First-principles data

formula, space group, case, functional, remark, result, experiment
orthorhombic Cd3HgSTe3, "Ima2, orthorhombic", -, DFT-LDA, -, energy relative to the R3m order 0.257 meV/atom, -
SrFe2ZrO6, Imm2, -0.5% biaxial strain in the (001) plane, DFT (PBEsol), -, volume 10.7 Å³ per atom, -
rhombohedral ScGaP2, "R-3m, rhombohedral", -, DFT (PBE), -, density of states within about 0.2 eV of the Fermi level 0.289 states/eV per atom; mean Fermi velocity 5.021 10⁵ m/s, -
SnTe5, Cmcm, -, PBE+D3(BJ), -, theoretical band gap 0.00 eV, -
monoclinic In2GeSiO7, "Cm, monoclinic", -, SCAN, doubtful, hole mass (harmonic mean over directions) 1.828 m_e, -
monoclinic Ti4CoNi3Si4, "Pm, monoclinic", ε_biax = -1% in the (001) plane, DFT (PBE), -, lattice constant a 6.092 Å; lattice constant b 3.624 Å; lattice constant c 7.067 Å; density 5.734 g/cm³; mean distance to the nearest neighbour 2.385 Å; shortest distance from Si to its first shell of neighbours 2.279 Å, -
rhombohedral In3AlP2As2, "R3m, rhombohedral", +1.5% axial strain along [1-100] at fixed cross-section, DFT (PBE), -, mean distance to the nearest neighbour 2.555 Å; shortest distance from In to its first shell of neighbours 2.580 Å; longest distance from In to its first shell of neighbours 2.692 Å, -
HfGe2TiO8, C2/m, "+2% biaxial strain in the (010) plane, other dimensions held", hybrid DFT (HSE06), -, theoretical smallest direct gap 3.003 eV, -
ZnGa2S4, I-42m, -, DFT (PBEsol), -, static dielectric constant 9.5, -
rock-salt lead monotelluride, "Fm-3m, cubic", -, DFT (PBEsol), -, shear modulus (Hill average) 27.40 GPa; Young's modulus (Hill average) 68.34 GPa; elastic constant C11 126.5 GPa; elastic constant C12 4.38 GPa; elastic constant C44 14.94 GPa, "shear modulus 22.6 GPa, Young's modulus 56 GPa (cubic, polycrystal, 293 K), C11 107.95 GPa (single crystal, 303.2 K), C12 7 GPa (single crystal, 300 K), C44 13 GPa (altaite, 298 K)"
tetragonal LuCo9Ge2, "I4_1/amd, tetragonal", -, DFT (PBE), -, volume 12.6 Å³ per atom, -
In2Ga3AlP6, Cm, -, PET-OMat-S (machine-learned potential), -, elastic Debye temperature 375.4 K, -